{"compound": "half-Heusler NiHfSi", "system": "at 4 GPa", "method": "r²SCAN", "remark": "without LO-TO splitting", "top zone-centre optical mode [cm^-1]": 321}
{"compound": "W2Mo", "space_group": "P-3m1", "system": "+1.5% biaxial strain in the (0001) plane", "method": "GGA-PBEsol", "remark": "without LO-TO splitting", "top zone-centre optical mode [cm^-1]": 218}
{"compound": "MoWSe4", "system": "atomically thin sheet, +2% biaxial strain in its plane", "method": "PET-MAD-S 1.6 (machine-learned potential)", "remark": "without LO-TO splitting", "top zone-centre optical mode [cm^-1]": 333}
{"compound": "SnCuO2", "system": "atomically thin sheet", "method": "GGA-PBEsol", "remark": "without LO-TO splitting", "top zone-centre optical mode [cm^-1]": 580}
{"compound": "NbSe2", "system": "atomically thin sheet", "method": "MACE-MPA-0 (machine-learned potential)", "remark": "without LO-TO splitting", "top zone-centre optical mode [cm^-1]": 288}
{"compound": "HfZr2NbSe8", "space_group": "Pmm2", "method": "SevenNet-l3i5 (machine-learned potential)", "remark": "without LO-TO splitting", "top zone-centre optical mode [cm^-1]": 235}
{"compound": "InGaPAs", "space_group": "R3m", "method": "GGA-PBEsol", "remark": "without LO-TO splitting", "top zone-centre optical mode [cm^-1]": 339}
{"compound": "Tl3AsS3", "space_group": "R3m, no. 160", "system": "+2% biaxial strain in the (11-20) plane, other dimensions held", "method": "GGA-PBEsol", "remark": "without LO-TO splitting", "top zone-centre optical mode [cm^-1]": 342, "lab value": "unstrained Tl3AsS3 (R3m): highest zone-centre phonon = 357 cm⁻¹ (powder, 77 K, infrared absorption)"}
{"compound": "LiBSe2", "space_group": "P3m1, no. 156", "method": "SevenNet-l3i5 (machine-learned potential)", "remark": "without LO-TO splitting", "top zone-centre optical mode [cm^-1]": 717}
{"compound": "HgP2", "space_group": "P4_32_12, no. 96", "method": "PET-OMat-S (machine-learned potential)", "remark": "without LO-TO splitting", "top zone-centre optical mode [cm^-1]": 450}
{"compound": "B2NP", "space_group": "R3m, no. 160", "system": "-1.5% biaxial strain in the (0001) plane", "method": "GGA-PBE", "remark": "without LO-TO splitting", "top zone-centre optical mode [cm^-1]": 972}
{"compound": "C11b MoGe2", "system": "+1% biaxial strain in the (001) plane, other dimensions held", "method": "GGA-PBEsol", "remark": "without LO-TO splitting", "top zone-centre optical mode [cm^-1]": 264}
{"compound": "rock salt YSb", "method": "GGA-PBE", "remark": "without LO-TO splitting", "top zone-centre optical mode [cm^-1]": 159}
{"compound": "TaNbC2", "space_group": "R-3m, no. 166", "method": "vdW-DF-cx", "remark": "without LO-TO splitting", "top zone-centre optical mode [cm^-1]": 675}
{"compound": "α-Rh2O3", "system": "+2% biaxial strain in the (0001) plane", "method": "r2SCAN+D3(BJ)", "remark": "without LO-TO splitting", "top zone-centre optical mode [cm^-1]": 616}
{"compound": "alpha-Ti", "space_group": "P6_3/mmc, no. 194", "system": "+2.4% biaxial strain in the (0001) plane", "method": "LDA", "remark": "without LO-TO splitting", "top zone-centre optical mode [cm^-1]": 232}